Computed values

Li2Si [R-3m], -3% uniaxial strain along [0001] by LAK → DOS within ~0.2 eV of EF 0.183 states/eV per atom
Pb2SrCaTi4O12 [I4/mmm] by DFT-LDA → E_f -3.06 eV atom⁻¹
MnBr2 [C2/m] by rVV10 → average nearest-neighbor distance at the 3-coordinate Br site 2.706 Å
YAlO3 [Imma] by GGA-PBEsol → mass per unit volume 5.402 g/cm3, average distance from each atom to its closest neighbor 1.955 Å, unit cell dimension a 5.193 Å, b lattice parameter 7.409 Å, lattice parameter c 5.237 Å, shortest Al nearest-neighbor distance 1.881 Å; vs observed: YAlO3 (orthorhombic perovskite, Pnma): density = 5.35 g/cm³
Ta5W5N12 [P321], +3% shear strain between [11-20] and [1-100] by GGA-PBEsol → average distance from each atom to its closest neighbor 2.088 Å, minimum distance from W to its nearest neighbors 2.067 Å, first-shell W bond distance (max.) 2.256 Å
CSi3O8 [C2/m] by HSE06@PBE → calculated minimum vertical band gap 5.216 eV
NbTaV2Si4 [Pmmm], at 4 GPa by GGA-PBEsol → unit cell dimension a 3.329 Å, b lattice parameter 4.388 Å, lattice parameter c 7.551 Å, mass per unit volume 7.348 g/cm3, average distance from each atom to its closest neighbor 2.493 Å, minimum distance from V to its nearest neighbors 2.468 Å
wurtzite CdTe [P63mc] by SevenNet-l3i5 (machine-learned potential) → mean atomic volume 36.4 Å³/atom; vs observed: CdTe (F-43m): volume = 34.01 Å³/atom (diffraction)